First-principles data

Task: estimate the r²SCAN result for triclinic C$_{10}$H$_8$Br$_2$Cl$_2$As$_2$Pt (P-1).
Answer: average electron effective mass 0.79 m_0

Task: estimate the LAK result for tetragonal SnZrO$_4$ (I4$_1$md).
Answer: computed VBM–CBM gap 3.38 eV

Q: What does PBEsol give for hexagonal Al$_3$Pd$_2$Y (P6/mmm)?
A: The volume is 17.2 Å³ per atom.

Task: estimate the rSCAN result for La2NAs (P4/nmm) (remark: doubtful: it includes the strain energy of another functional's geometry).
Answer: formation enthalpy -1.64 eV/atom

Q: What does rVV10 give for triclinic C$_3$H$_5$N$_9$ (P-1) (remark: doubtful)?
A: The orientationally averaged effective hole mass (harmonic average) is 5.437 m_0.

Task: estimate the r²SCAN result for orthorhombic AlGaSbAs (Pmm2).
Answer: median ħω of optical transitions 3.945 eV

Q: What does MACE-MPA-0 (machine-learned potential) give for orthorhombic Cu$_3$GeS$_4$ (Pmn2$_1$)?
A: The lowest zone-centre optic mode frequency (negative when imaginary) is 59.10 cm-1.

Task: estimate the r2SCAN+SOC result for tetragonal AlAuSc$_2$ (P4/mmm).
Answer: formation enthalpy -0.68 eV/atom

Q: What does r²SCAN give for orthorhombic AlAuSr (Pnma)?
A: The theoretical density is 7.315 g cm⁻³, the ⟨d$_{NN}$⟩ is 2.840 angstrom, the a-axis length is 7.637 angstrom, the unit-cell parameter b is 4.703 angstrom, the lattice parameter c is 7.876 angstrom and the average distance from the Sr site to its 16 nearest neighbors is 3.497 angstrom.

Task: estimate the AM05 result for tetragonal ZnIr$_2$Ti$_2$ (P4/mbm) (constrained to the Hf$_2$Ir$_2$Zn lattice).
Answer: N(E) within ~0.2 eV of E$_F$ 0.836 states/eV per atom

Q: What does TASK give for monoclinic Pd$_3$RuGe$_4$ (Pm) (biaxially strained by +2% in the (001) plane)?
A: The N(E) within ~0.2 eV of E$_F$ is 0.356 states/eV per atom.

Q: What does MGGAC give for β-PbO (Pbcm)?
A: The average electron effective mass is 0.33 m_0.

Q: What does r²SCAN give for trigonal GaIn$_5$As$_6$ (P3m1) (constrained to the In$_5$GaP$_6$ lattice)?
A: The computed smallest valence-to-conduction band gap at the same k-point is 0.384 eV.

Task: estimate the r²SCAN result for Cu2HgPbS3Se (Cc).
Answer: N(E) within ~0.4 eV of E$_F$ 0.381 states/eV per atom and ΔE vs. Cm order 2.310 meV atom⁻¹

Q: What does PET-OMat-S (machine-learned potential) give for tetragonal Cr$_2$Zr$_3$C$_2$N$_3$ (I4mm)?
A: The K$_0$ is 211 GPa.

Q: What does r2SCAN+rVV10 give for trigonal CdSc$_2$GeO$_5$ (P3m1)?
A: The average electron effective mass is 0.56 m_0.

Task: estimate the HSE06 result for stannite-type ZnCu$_2$GeTe$_4$.
Answer: computed smallest valence-to-conduction band gap at the same k-point 0.504 eV

Q: What does r²SCAN give for monoclinic NbTaLu$_2$O$_8$ (P2)?
A: The formation enthalpy is -3.51 eV/atom.

Experimentally, SrTa2O6 (Pnma) has a band gap of 4.4 eV (powder, diffuse-reflection absorption spectroscopy).
Task: estimate the r2SCAN0 result for SrTa2O6 (P4/mmm).
Answer: computed VBM–CBM gap 4.66 eV

Q: What does r²SCAN give for cubic La$_3$LuO (Pm-3m)?
A: The stiffness matrix element C33 is 84.16 GPa, the stiffness matrix element C44 is 37.40 GPa, the maximum phonon frequency at Γ (simulation cell) is 310.0 cm-1, the Poisson's ratio (Voigt–Reuss–Hill average) is 0.268, the longitudinal wave velocity of the polycrystalline aggregate is 3.615 km s⁻¹ and the shear sound speed (polycrystalline) is 2.036 km s⁻¹.

Q: What does HSE06 give for cubic TiZr$_3$O$_8$ (P-43m) ((001) in-plane biaxial strain of +2.4%, no out-of-plane cell relaxation)?
A: The computed VBM–CBM gap is 5.06 eV.

Q: What does PBEsol give for tetragonal Al$_2$Ga$_3$As$_2$Sb$_3$ (I-4m2)?
A: The formation enthalpy is -0.19 eV/atom.

Q: What does PET-OMat-S (machine-learned potential) give for orthorhombic Ni$_4$RuSi$_5$ (Cmmm)?
A: The formation enthalpy is -0.32 eV/atom.

Task: estimate the PBEsol result for tetragonal GaBN$_2$ (P-4m2).
Answer: average electron effective mass 0.46 m_0

Task: estimate the MN15-L result for tetragonal CaB$_2$Te$_4$ (I4/m).
Answer: average electron effective mass 0.50 m_0

Task: estimate the r²SCAN result for rhombohedral MnSc$_3$Mg$_2$S$_8$ (R-3m) (at 3 gigapascals).
Answer: net magnetization 0.29 μ_B/atom

Q: What does PBEsol give for γ-Ge3N4 (Fd-3m) (-1.6% biaxial strain in the (110) plane)?
A: The volume is 9.7 Å³ per atom.

Q: What does rVV10 give for cubic Ru$_2$CoSb (Fm-3m) (biaxially strained by +3% in the (111) plane)?
A: The net magnetization is 0.66 μ_B/atom.

Task: estimate the HSE06 result for orthorhombic CrTlO$_2$Cl$_2$ (Pmm2) (alternating spin-up and spin-down (010) planes).
Answer: computed VBM–CBM gap 2.88 eV

In the lab, C13H10N4O5 (C2) shows a = 20.95, b = 4.712, c = 6.715 Å (single crystal, single-crystal X-ray diffraction, on the paper's own axes).
Q: What does r2SCAN+D3(BJ) give for monoclinic C$_{13}$H$_{10}$N$_4$O$_5$ (C2) (at 1 gigapascals)?
A: The a-axis length is 20.02 angstrom, the unit-cell parameter b is 4.679 angstrom, the lattice parameter c is 6.545 angstrom, the theoretical density is 1.737 g cm⁻³, the ⟨d$_{NN}$⟩ is 1.147 angstrom and the shortest O–neighbor distance in the first coordination shell is 1.223 angstrom.

Q: What does HSE06 give for hexagonal PdTiSi (P6$_3$mc)?
A: The volume is 15.0 Å³ per atom.

Task: estimate the HSE06+BSE result for monoclinic C$_2$H$_9$N$_4$O$_4$P (Cc).
Answer: binding energy E$_b$ of the lowest-energy direct exciton 2.802 eV, lowest dipole-allowed exciton energy 4.927 eV and BSE refractive index at 589 nm 1.720